DFT results

W on Pa's site in K3PaSn2S6 (C2/m) was studied in r²SCAN+rVV10 with HSE06 band edges, where its zero phonon line (hole capture at charge -1) equals 1.08 eV, its relaxation energy (hole capture at charge -1) equals 0.31 eV, its mean phonon energy (hole capture at charge -1) equals 32 meV, its lower bound on the Huang Rhys factor (hole capture at charge -1) equals 9.6, its classical barrier to nonradiative capture (hole capture at charge -1) equals 0.49 eV and its emission peak if radiative (hole capture at charge -1) equals 0.77 eV.
Within r²SCAN+rVV10 with HSE06 band edges, S vacancy in SbPS4 (P-1) (site 2i at 0.2 0.87 0.75, in the growth that favours it most) (remark: further charges may be stable) is found to have a formation energy with Fermi level at valence band top (charge +2) of -0.27 eV, a formation energy with Fermi level at valence band top (charge +1) of 0.75 eV, a formation energy with Fermi level at valence band top (charge 0) of 0.99 eV, a formation energy with Fermi level at valence band top (charge -1) of 3.07 eV and a formation energy with Fermi level at valence band top (charge -2) of 5.56 eV.
Sn incorporated on the In sublattice in CuInGeSe4 (I-4) was studied in r²SCAN+rVV10 with HSE06 band edges, where its emission width at 300 K (hole capture at charge 0) equals 0.32 eV.
Within r2SCAN, Sr(SCN)2 (C2/c) is found to have a volume of 19.2 Å³/atom. Measurements on Sr(SCN)2 (C2/c) find a volume of 19.12 Å³/atom (diffraction).
Within r²SCAN with HSE06 band edges, F incorporated on the Se sublattice in Cu2HgSiSe4 (Pmn2_1) (site 4b at 0.23 0.16 0.36, in the growth that favours it most) is found to have a formation energy with Fermi level at valence band top (charge +1) of 0.56 eV, a formation energy with Fermi level at valence band top (charge 0) of 1.60 eV and a formation energy with Fermi level at valence band top (charge -1) of 2.76 eV.
S on a lattice site in fibrous red phosphorus (P) (site 2i at 0.29 0.37 0.33, in the growth that favours it most) was studied in r²SCAN+rVV10 with HSE06 band edges, where its formation energy with Fermi level at valence band top (charge +1) equals 0.03 eV, its formation energy with Fermi level at valence band top (charge 0) equals 0.81 eV and its formation energy with Fermi level at valence band top (charge -1) equals 2.54 eV.
Within r2SCAN, the B-Si pair (B_{C}–Si_{C}) in 4H-SiC is found to have a transition level above valence band (+1/0) of 0.59 eV and a transition level above valence band (0/-1) of 1.05 eV.
Within r²SCAN+rVV10 with HSE06 band edges, La incorporated on the Sr sublattice in Sr2ZnP2 (Ibam) is found to have a transition level above valence band (+1/0) of 1.37 eV and a transition level below conduction band (+1/0) of 0.03 eV.
A dilute Te solute in hexagonal Mn3Sn (P63/mmc) was studied in r2SCAN (remark: it replaces Sn), where its heat of solution at saturation equals 1.36 eV and its change of volume equals 2.1 Å³ per solute atom.
H at an interstitial site in ZrSe3 (P2_1/m) (in the growth that favours it most) was studied in r²SCAN+rVV10 with HSE06 band edges (remark: further charges may be stable), where its formation energy with Fermi level in mid gap equals 1.67 eV.
Within r²SCAN+rVV10, Ba2Ni2Si (R-3m) is found to have an exfoliation energy of 52.1 meV/Å², an exfoliation energy of 148 meV/atom, a layer states at Fermi level of 0.77 per eV per atom, a layer work function of 2.95 eV and a layer net moment of 0.87 μB per formula unit.
Se on Te's site in PtSnTe (Pca21) (in the growth that favours it most) was studied in r²SCAN with HSE06 band edges, where its formation energy with Fermi level in mid gap equals 0.17 eV.